First-principles data

[DFT (r2SCAN)] Ga2(CN2)3 in R-3c, No. 167 (remark: without LO-TO splitting): top zone-centre optical mode = 2275 cm^-1
[DFT (r2SCAN)] RbBr3 in Pnma, No. 62 (remark: without LO-TO splitting): top zone-centre optical mode = 211 cm^-1
[DFT (r2SCAN)] Sn2P2S6 in Pc (remark: without LO-TO splitting): top zone-centre optical mode = 609 cm^-1
[r2SCAN+rVV10] Ga2S3 in Cmc21, No. 36 (remark: without LO-TO splitting): top zone-centre optical mode = 419 cm^-1; vs experimental value: Ga2S3 (Cc): highest zone-centre phonon = 407 cm⁻¹ (powder, Raman scattering)